{"formula": "Ta2O5 (tantalum pentoxide)", "sg": "Pmmn, No. 59", "case": "+2% uniaxial strain parallel to [001]", "xc": "DFT (r2SCAN)", "remark": "doubtful: two programs disagree under PBEsol", "mean lattice thermal conductivity at 300 K [W/(m K)]": 13.34, "mean lattice thermal conductivity at 300 K with a single isotope of each element [W/(m K)]": 13.35, "observed": "Ta2O5 (phase not stated): thermal conductivity = 0.2 W/(m K) (thin film coating, photothermal displacement)"}
{"formula": "CdCN2 (cadmium cyanamide)", "sg": "R-3m, No. 166", "xc": "DFT (PBEsol)", "mean lattice thermal conductivity at 300 K [W/(m K)]": 6.314, "mean lattice thermal conductivity at 300 K with a single isotope of each element [W/(m K)]": 6.365}
{"formula": "TiGeO4", "sg": "Cmmm", "case": "-0.75% uniaxial strain along [001]", "xc": "PET-MAD-S 1.6 (machine-learned potential)", "mean lattice thermal conductivity at 300 K [W/(m K)]": 21.22, "mean lattice thermal conductivity at 300 K with a single isotope of each element [W/(m K)]": 21.59}
{"formula": "Na2SrS2", "sg": "P-3m1", "xc": "DFT (r2SCAN)", "mean lattice thermal conductivity at 300 K [W/(m K)]": 3.901, "lattice thermal conductivity across the c axis at 300 K [W/(m K)]": 4.256, "lattice thermal conductivity along the c axis at 300 K [W/(m K)]": 3.190, "mean lattice thermal conductivity at 300 K with a single isotope of each element [W/(m K)]": 3.912}
{"formula": "GaAl2As3", "sg": "P3m1, No. 156", "case": "(10-10) in-plane biaxial strain of +1%", "xc": "PET-MAD-S 1.6 (machine-learned potential)", "mean lattice thermal conductivity at 300 K [W/(m K)]": 41.35, "lattice thermal conductivity across the c axis at 300 K [W/(m K)]": 45.46, "lattice thermal conductivity along the c axis at 300 K [W/(m K)]": 33.13, "mean lattice thermal conductivity at 300 K with a single isotope of each element [W/(m K)]": 41.92}
{"formula": "3C-aluminum nitride", "case": "(001) in-plane biaxial strain of -3%", "xc": "PET-OMat-S (machine-learned potential)", "mean lattice thermal conductivity at 300 K [W/(m K)]": 310.5, "lattice thermal conductivity across the c axis at 300 K [W/(m K)]": 303.4, "lattice thermal conductivity along the c axis at 300 K [W/(m K)]": 324.7, "mean lattice thermal conductivity at 300 K with a single isotope of each element [W/(m K)]": 311.0, "observed": "unstrained AlN (P63mc): thermal conductivity = 180 W/(m K) (substrate ceramic), thermal conductivity = 180 W/(m K) (ceramic, sintered); unstrained AlN (hexagonal, P63mc): thermal conductivity = 285 W/(m K)"}
{"formula": "Sn3HfO8", "sg": "Immm", "xc": "PET-OMat-S (machine-learned potential)", "mean lattice thermal conductivity at 300 K [W/(m K)]": 21.36, "mean lattice thermal conductivity at 300 K with a single isotope of each element [W/(m K)]": 21.98}
{"formula": "CdHgTe2", "sg": "I-42d", "xc": "PET-OMAD-S (machine-learned potential)", "mean lattice thermal conductivity at 300 K [W/(m K)]": 1.100, "lattice thermal conductivity across the c axis at 300 K [W/(m K)]": 1.134, "lattice thermal conductivity along the c axis at 300 K [W/(m K)]": 1.031, "mean lattice thermal conductivity at 300 K with a single isotope of each element [W/(m K)]": 1.102}
{"formula": "wurtzite zinc telluride", "case": "+3.38% [0001]/[1-100] shear strain", "xc": "PET-MAD-S 1.6+D3(BJ) (machine-learned potential)", "mean lattice thermal conductivity at 300 K [W/(m K)]": 26.86, "lattice thermal conductivity across the c axis at 300 K [W/(m K)]": 26.60, "lattice thermal conductivity along the c axis at 300 K [W/(m K)]": 27.40, "mean lattice thermal conductivity at 300 K with a single isotope of each element [W/(m K)]": 28.13, "observed": "unstrained ZnTe (F-43m): thermal conductivity = 0.18 W/(cm K) (300 K, lattice part), thermal conductivity = 18 W/(m K) (300 K)"}
{"formula": "LiNbO3-type ZnGeO3", "sg": "R3c", "xc": "PET-OMAD-S (machine-learned potential)", "mean lattice thermal conductivity at 300 K [W/(m K)]": 9.135, "lattice thermal conductivity across the c axis at 300 K [W/(m K)]": 8.924, "lattice thermal conductivity along the c axis at 300 K [W/(m K)]": 9.556, "mean lattice thermal conductivity at 300 K with a single isotope of each element [W/(m K)]": 9.298}
{"formula": "rutile tin dioxide", "xc": "PET-OMat-S+D3(BJ) (machine-learned potential)", "mean lattice thermal conductivity at 300 K [W/(m K)]": 36.28, "lattice thermal conductivity across the c axis at 300 K [W/(m K)]": 30.11, "lattice thermal conductivity along the c axis at 300 K [W/(m K)]": 48.60, "mean lattice thermal conductivity at 300 K with a single isotope of each element [W/(m K)]": 38.23, "observed": "thermal conductivity = 30.4 W/(m K) (328 K), thermal conductivity = 55 W/(m K) (rutile, in the basal plane), thermal conductivity = 51.4 W/(m K) (tetragonal, single crystal, along c, 298 K, laser flash)"}
{"formula": "ordered Sc0.25In0.25Al0.5N", "sg": "R-3m, No. 166", "xc": "DFT (r2SCAN)", "remark": "doubtful: the k-mesh, or the interpolation on it, may be too coarse", "mean lattice thermal conductivity at 300 K [W/(m K)]": 11.19, "lattice thermal conductivity along the c axis at 300 K [W/(m K)]": 7.560, "mean lattice thermal conductivity at 300 K with a single isotope of each element [W/(m K)]": 11.20}